fluorite calcium difluoride was studied in DFT (PBE), where its cell volume per atom equals 13.9 Å³ per atom. Experimentally, it has a volume of 13.50 Å³/atom (100 K, diffraction).